Relaxed structures from a DFT study of α-Ga2O3 (R-3c) with Hf on 6.25% of the Ga sites (2.6×10²¹ cm⁻³); periodic array of neutral dopants, at the undoped r2SCAN lattice

They can include metastable forms, forms that only their symmetry keeps from distorting, and reference structures, such as a clean host or a free molecule. Many lattices were held, and may come from another functional.

A doped cell (Ga15HfO24), relaxed in r2SCAN on the undoped crystal's lattice:
{"group": "R3", "cell": {"a": 9.971, "c": 13.444}, "sites": [["Ga", "3a", 0, 0, 0.1444], ["Ga", "3a", 0, 0, 0.3534], ["Ga", "3a", 0, 0, 0.6376], ["Ga", "9b", 0.0014, 0.5005, 0.356], ["Ga", "9b", 0.0027, 0.5019, 0.8565], ["Ga", "9b", 0.0086, 0.5041, 0.1432], ["Ga", "9b", 0.1677, 0.8297, 0.9806], ["Hf", "3a", 0, 0, 0.8568], ["O", "9b", 0.0002, 0.151, 0.2504], ["O", "9b", 0.0006, 0.3482, 0.7511], ["O", "9b", 0.0141, 0.8326, 0.0831], ["O", "9b", 0.0144, 0.1818, 0.5831], ["O", "9b", 0.017, 0.6824, 0.5829], ["O", "9b", 0.1563, 0.1516, 0.7481], ["O", "9b", 0.1594, 0.48, 0.5857], ["O", "9b", 0.1702, 0.6844, 0.0836]]}
